Compound & Symmetry & Case & Theory & Result & experiment \\
\hline
Ba$_3$MnSn$_2$O$_9$ & P$\bar{3}$m1 & Pb$_\text{Sn}$, site fraction 1/4 & PBEsol & length of lattice vector a 5.740 Å; unit cell dimension c 7.037 Å; average distance from the dopant site to its 6 nearest neighbors 2.139 Å; relative change in volume per atom 1.783 % & - \\
2H-AlN & - & - & r2SCAN & length of lattice vector a 3.105 Å; unit cell dimension c 4.975 Å; D$_{calc}$ 3.277 g cm⁻³; average nearest-neighbor distance 1.887 Å; average distance from N to its 4 nearest neighbors 1.890 Å & a = 3.111 Å (wurtzite), density 3.3 g/cm³ (wurtzite, 298 K) \\
MgSnSb2 & I-42d & - & r2SCAN & length of lattice vector a 6.562 Å; unit cell dimension c 12.92 Å & - \\
Si$_2$CN$_4$ & Aea2 & Ir$_\text{Si}$, 12.5% Ir substitution & HSE06 & length of lattice vector a 5.580 Å; unit-cell edge length b 13.70 Å; unit cell dimension c 4.876 Å; average distance from the dopant site to its 4 nearest neighbors 1.968 Å; relative change in volume per atom -0.149 % & - \\